Calculated properties

Cs3AsO4 (R3m, no. 160)
functional: r²SCAN
average volume per atom: 24.0 A^3/atom
measured: Cs3AsO4 (Pnma): volume 23.30 Å³/atom (diffraction)

BaSrTi2O6 (Cm)
functional: r2SCAN+rVV10
average volume per atom: 12.3 A^3/atom

PaOS (P4/nmm, no. 129)
functional: r²SCAN
average volume per atom: 16.5 A^3/atom

BiMgO3F (Amm2)
functional: r²SCAN
average volume per atom: 12.5 A^3/atom

rhombohedral BaBiO3
functional: r²SCAN
average volume per atom: 16.6 A^3/atom
measured: volume 16.52 Å³/atom (diffraction)

LiGeON (Pnma)
functional: r²SCAN
average volume per atom: 11.0 A^3/atom

TlAsO4 (I-4)
functional: HSE
average volume per atom: 19.6 A^3/atom

Cs3NaTiO4 (Pnma)
functional: r²SCAN
average volume per atom: 22.9 A^3/atom

lithium copper zirconium sulfide (LiCuZrS3) (Cmc2_1, no. 36)
functional: r2SCAN+rVV10
average volume per atom: 18.4 A^3/atom

Bi2HgSn2F4 (P-3m1)
functional: r²SCAN
average volume per atom: 23.3 A^3/atom

CaSeO3 (P2_1/m, no. 11)
functional: optB86b-vdW
average volume per atom: 13.8 A^3/atom

CaThBe2Si2 (Pmma), no spin
functional: r²SCAN
average volume per atom: 19.0 A^3/atom

lanthanum copper phosphide (LaCuP2) (P4/nmm, no. 129)
functional: r2SCAN+rVV10
average volume per atom: 18.8 A^3/atom

calcium cadmium tin oxide (CaCdSn2O6) (R3, no. 146)
functional: HSE
average volume per atom: 13.0 A^3/atom

Cu2AlBS4 (I-4, no. 82)
functional: r²SCAN
average volume per atom: 16.1 A^3/atom

thallium bismuth telluride (TlBiTe2) (R-3m, no. 166)
functional: rev-vdW-DF2
average volume per atom: 35.2 A^3/atom

6R-CaGe2 (R-3m, no. 166)
functional: rev-vdW-DF2
average volume per atom: 23.4 A^3/atom

Y-In compound YIn2 (Imma, no. 74)
functional: r²SCAN
average volume per atom: 25.6 A^3/atom

calcium gallium fluoride (CaGa2F6) (R-3, no. 148)
functional: r²SCAN
average volume per atom: 21.0 A^3/atom

potassium niobium oxide (KNbO3) (P6_3/mmc, no. 194)
functional: r²SCAN
average volume per atom: 13.7 A^3/atom
measured: KNbO3 (P4mm): volume 12.98 Å³/atom (diffraction)

strontium lead oxide (Sr4PbO5) (I4/m, no. 87)
functional: r²SCAN
average volume per atom: 17.2 A^3/atom

ThPt2B2C (I4/mmm, no. 139)
functional: r²SCAN
average volume per atom: 13.3 A^3/atom

indium sulfide (InS) (Pnnm, no. 58)
functional: r²SCAN
average volume per atom: 25.0 A^3/atom
measured: volume 23.29 Å³/atom (diffraction)

orthorhombic SnCl2 (Pnma, no. 62)
functional: r²SCAN
average volume per atom: 27.9 A^3/atom
measured: volume 26.49 Å³/atom (diffraction)

NaMn2SbSe (I4mm)
functional: r2SCAN+rVV10
average volume per atom: 24.7 A^3/atom

bismuth tantalum sulfide (BiTa2S4) (R-3m, no. 166)
functional: GGA-PBEsol
average volume per atom: 20.0 A^3/atom

hafnium iodide (HfI3) (P6_3/mcm, no. 193)
functional: r2SCAN+D4
average volume per atom: 38.5 A^3/atom

CsNb2HO5 (I4_1md, no. 109)
functional: r²SCAN
average volume per atom: 15.9 A^3/atom

Na2BaH3Br (I4mm, no. 107)
functional: r²SCAN
average volume per atom: 20.2 A^3/atom

filled beta-cristobalite-type CsTaN2
functional: r²SCAN
average volume per atom: 21.9 A^3/atom

rubidium zirconium palladium arsenide (RbZr2Pd2As3) (P-4m2, no. 115)
functional: r2SCAN+rVV10
average volume per atom: 23.7 A^3/atom

calcium yttrium phosphide (CaY5P4) (P-3m1, no. 164)
functional: GGA-PBEsol
average volume per atom: 25.6 A^3/atom